crystal & symmetry & system & theory & result & lab value \\
\hline
scandium aluminate & #161 & (0001) in-plane biaxial strain of +1.6% & PET-OMat-S (machine-learned potential) & volume 10.2 Å³/atom & unstrained ScAlO3 (Pnma): volume 9.30 Å³/atom (293 K, diffraction) \\
BaGa2H2 & #164 & - & r2SCAN+rVV10 & computed band gap 0.00 eV & - \\
Nb3AsP2 & #8 & Cm chemical order, 42% hetero-pairs & DFT-PBEsol & density 7.158 g/cm³; mean distance to the nearest neighbour 2.528 Å; lattice constant a 11.88 Å; lattice constant b 3.372 Å; lattice constant c 10.03 Å; β of the conventional cell 106.3 ° & - \\
Cu2MnBr6 & - & two-dimensional crystal & DFT (LDA) & ionization potential 5.98 eV & - \\